quaternary Heusler MnFeNiGa (F-43m): calculated and measured properties

Net moment. Calculations give 0.988 μB/atom with r2SCAN meta-GGA. Measurements give 0.8625 μB (saturation moment per atom, 5 K, SQUID magnetometry).